DFT results

calcite-type vanadium borate (101̄4)
functional: r2SCAN+U+rVV10
ionization potential: 5.79 eV

La2HgSb4 (space group P-4m2), (113) surface
functional: r2SCAN+rVV10
surface energy γ: 0.80 J m-2

orthorhombic Zn₂Ni₅Si (310) (space group Cmmm), nonmagnetic calculation
functional: r²SCAN
surface energy γ: 1.96 J m-2

trigonal MgAg₂Te₂ (space group P3̄m1)
functional: HSE
calculated E_g^dir: 1.45 eV
calculated band gap in the presence of spin-orbit coupling: 1.11 eV

rhombohedral Fe₃Ge₂ (space group R3̄m)
functional: r²SCAN
D_calc: 7.53 g/cm³
decomposition energy (negative if stable): 24 meV/atom
E_coh per atom: 4.39 eV atom⁻¹
DOS(E_F): 0.51 per eV per atom

LaAu3Ge2 (space group C2/m)
functional: r²SCAN
atomic volume: 20.8 Å³/atom

trigonal CoZr₃ (101̄3) (space group P3̄m1)
functional: r²SCAN
work function Φ: 3.48 eV

monazite-type bismuth phosphate (011)
functional: r2SCAN+rVV10
remark: about 0.4 eV more on a face of like energy
semi-local DFT electron affinity (EA): 3.47 eV
ionisation energy I at the semilocal level: 7.90 eV

hexagonal PdLa₂Sb₂ (space group P6₃mc), Hᵢ
functional: r2SCAN+rVV10
binding energy of a single interstitial H atom: -0.17 eV
volume occupied by a single inserted H atom: 0.4 Å3
net spin moment change of the simulation cell after inserting one hydrogen atom: 0.00 μ_B

tetragonal Zn₄ZrMg₃ (space group P4/mmm)
functional: r²SCAN
formation energy per atom: -0.17 eV atom⁻¹

β-gallium oxide (space group C2/m), Ge_Ga
functional: a hydrogen-like model (on r2SCAN's band mass)
remark: a hydrogen-like estimate
DD-RSH-CAM donor transition level below the conduction band minimum: 0.03 eV
deepest defect level from the nearest band edge (DD-RSH-CAM): 0.03 eV

wurtz-stannite CdAg₂GeS₄
functional: r2SCANh
formation energy per atom: -0.48 eV atom⁻¹

monoclinic TiS₃ (titanium trisulfide) (space group P2₁/m)
functional: r2SCAN, averaged at 300 K, over all directions
⟨m_h*⟩: 0.82 m0
lab value: hole mass = 0.95 m_e (along b, nano-ARPES)

monoclinic AcN₂ (space group C2/c)
functional: r²SCAN
formation energy per atom: -0.94 eV atom⁻¹

rhombohedral Cs₆OCl₄ (space group R3̄c)
functional: r2SCAN+rVV10
formation energy per atom: -2.03 eV atom⁻¹

cubic ordered GaAs₀.₇₅P₀.₂₅ (space group P4̄3m)
functional: r2SCAN+rVV10
elongation of the Wulff polyhedron: 1
Wulff shape flatness: 1
Wulff area ratio A_{hkl}/A_total for the dominant form: 96 %
mean specific surface energy of the Wulff polyhedron: 0.91 J m-2
formation energy of a 5 nm nanoparticle: -0.291 eV atom⁻¹
degree of sphericity of the equilibrium crystal habit: 0.914

Föppl-structure lithium peroxide
functional: HSE
calculated E_g^dir: 4.44 eV
lab value: optical gap = 3.0 eV (powder, 295 K, UV/Vis diffuse reflectance)

monoclinic CrNi₂Se₄ (space group Cm)
functional: r²SCAN
total magnetic moment per atom: 0.34 Bohr magnetons per atom

Zr4In2N (space group I41/amd)
functional: r²SCAN
formation energy per atom: -0.83 eV atom⁻¹

RuO4 (space group P-43n)
functional: HSE
calculated E_g^dir: 3.56 eV

monoclinic NbO₂ (niobium dioxide) (space group P2₁/c)
functional: HSE
calculated band-gap energy: 1.24 eV
lab value: NbO2 (I41/a): band gap = 0.88 eV

CoHg8As7P8 (space group P1)
functional: r²SCAN
bulk modulus: 26 GPa

monoclinic YTeO₃F (space group P2₁/m)
functional: r²SCAN
D_calc: 4.45 g/cm³
decomposition energy (negative if stable): 26 meV/atom
E_coh per atom: 5.29 eV atom⁻¹

monoclinic Na₅H₁₃C₄P₂O₁₆ (space group C2/c)
functional: HSE
calculated band-gap energy: 7.00 eV

orthorhombic Al₂Zn₁₀Ca (111) (space group Fmmm)
functional: r²SCAN
surface energy γ: 0.85 J m-2

LiMg2GaTe4 (space group I-42m)
functional: r2SCAN+rVV10
D_calc: 4.18 g/cm³
decomposition energy (negative if stable): 10 meV/atom
E_coh per atom: 3.15 eV atom⁻¹

rhombohedral Zr₃YN₄ (011̄8) (space group R3̄m)
functional: RPBE
adsorption energy of intact N₂ (RPBE): -0.19 eV

hexagonal InAuSc (space group P6̄2c)
functional: r²SCAN
total magnetic moment per atom: 0.00 Bohr magnetons per atom

triclinic Rh₁₃Ni₂ (space group P1̄)
functional: r²SCAN
formation energy per atom: 0.02 eV atom⁻¹

orthorhombic Ti₅P₃ (space group Pnma)
functional: r²SCAN
D_calc: 4.70 g/cm³
decomposition energy (negative if stable): 22 meV/atom
E_coh per atom: 5.42 eV atom⁻¹
DOS(E_F): 0.56 per eV per atom
lab value: Ti5P3 (P63/mcm): density = 4.82 g/cm³ (X-ray)

hexagonal PbTi₂C (space group P6₃/mmc)
functional: r2SCAN+rVV10
D_calc: 8.48 g/cm³
decomposition energy (negative if stable): -38 meV/atom
E_coh per atom: 5.87 eV atom⁻¹
DOS(E_F): 0.50 per eV per atom
lab value: density = 8.55 g/cm³ (theoretical density from lattice parameters)

trigonal ZnLi₂Ge₃ (space group P3m1)
functional: r2SCAN+rVV10
D_calc: 4.89 g/cm³
decomposition energy (negative if stable): 30 meV/atom
E_coh per atom: 3.07 eV atom⁻¹
DOS(E_F): 0.16 per eV per atom